DFT results

[DFT (r2SCAN)] Hf2GeNbO8 [Pmm2], lattice parameters set to Hf2ZrNbO8 values: theoretical bandgap energy = 0.00 eV
[DFT (r2SCAN)] Cr5B2Si [I4/mcm]: DOS near EF (about ±0.4 eV) = 0.914 states/eV per atom
[DFT (r2SCAN)] Bi2Ba2O5 [P2_1/c]: hole effective mass mh* harmonically averaged over directions = 1.462 m_e
[DFT (PBE)] Sn2SSe [R-3m]: atomic volume = 26.7 A^3/atom
[DFT (PBEsol)] Cd5ZnSe5Te [Cm]: formation energy per atom = -0.53 eV per atom
[DFT (r2SCAN)] IrCo2 [I4/mcm] (remark: doubtful): atomic volume = 13.6 A^3/atom
[DFT (LDA)] Hf2CN [R-3m]: lattice constant a = 3.201 angstrom, c lattice constant = 15.68 angstrom, ρ = 13.71 g/cm³, avg. NN distance rNN = 2.259 angstrom
[DFT (PBE)] zincblende ZnSe, (111) plane strained biaxially by +2%: atomic volume = 24.3 A^3/atom [experiment: unstrained ZnSe (F-43m): volume 22.55 Å³/atom (diffraction)]
[RPBE] SnSb2Se2Te2, sheet, +0.8% uniaxial strain along a shortest lattice vector (remark: doubtful): valence band maximum below the vacuum level = 4.52 eV
[DFT (LDA)] Al3AsSb2 [P3m1]: elastic constant C13 = 31.59 GPa, elastic constant C33 = 121.7 GPa, elastic constant C44 = 30.78 GPa, isotropic Poisson ratio (VRH) = 0.260, Vickers hardness (empirical model) = 5.252 GPa, polycrystalline P-wave velocity = 5.051 km s⁻¹
[r²SCAN+rVV10] BN [P-6m2]: effective mass of electrons = 0.79 m_e
[DFT (PBE)] Ni3Ag3Sn2 [Pmm2], -1.6% uniaxial strain along [001]: longest Ni–X distance (X = first-shell neighbor) = 3.155 angstrom, average transverse strain = 0.577 %
[PET-OMAD-S (machine-learned potential)] Al4WTa [Cmmm]: atomic volume = 15.5 A^3/atom
[PET-MAD-S 1.6 (machine-learned potential)] SnZn2PCl3 [P4/mmm]: formation energy per atom = -0.68 eV per atom
[PBE+D3] Mg2Ge [Fm-3m], lattice parameters set to Mg2Sn values: GH = 27.45 GPa, Hill Young's modulus EH = 57.62 GPa, elastic constant C11 = 65.49 GPa, elastic constant C12 = -0.76 GPa, elastic constant C44 = 24.20 GPa [experiment: unstrained Mg2Ge (Fm-3m): shear modulus 46.9 GPa (single crystal, isotropic average of measured single-crystal elastic constants), C11 117.9 GPa (sound velocities), C12 23 GPa (sound velocities), C44 46.5 GPa]
[DFT (PBEsol)] Ga2AlNAs2 [P3m1]: ρ = 4.984 g/cm³, avg. NN distance rNN = 2.197 angstrom, lattice constant a = 3.706 angstrom, c lattice constant = 9.250 angstrom, mean N-site bond distance (CN = 4) = 2.129 angstrom
[optB88-vdW] MoTiTe4, nanosheet: vacuum work function = 4.93 eV
[DFT (PBE)] GaAs [P6_3mc], lattice parameters set to GaP values: theoretical bandgap energy = 0.89 eV [experiment: unstrained GaAs (F-43m): band gap 1.42 eV (298 K, direct)]
[DFT (PBEsol)] ZrCs2Cl3I3 [R3m]: ρ = 4.034 g/cm³, avg. NN distance rNN = 2.903 angstrom, lattice constant a = 7.987 angstrom, c lattice constant = 18.86 angstrom, mean Zr-site bond distance (CN = 3) = 2.431 angstrom
[HSE06@PBE] SnZnS2 [P-6m2], at 1.5 GPa: theoretical minimum direct band gap = 1.060 eV
[MACE-MPA-0 (machine-learned potential)] Ni6FeMn [P4/mmm], biaxially strained by +1.5% in the (100) plane, cell otherwise fixed: strain energy = 6.592 meV/atom, avg. in-plane stress (+ = tension) = 5.986 GPa
[DFT (r2SCAN)] TiZr2HfN4 [C2/m], [001] axis strained uniaxially by -1%: longest Hf–X distance (X = first-shell neighbor) = 2.216 angstrom, average transverse strain = 0.269 %
[DFT (PBE)] Al2In2AsSb3 [Pmm2]: effective mass of electrons = 0.04 m_e
[DFT (PBE)] ordered Ca0.25Ba0.75O2 [R-3]: formation energy per atom = -1.79 eV per atom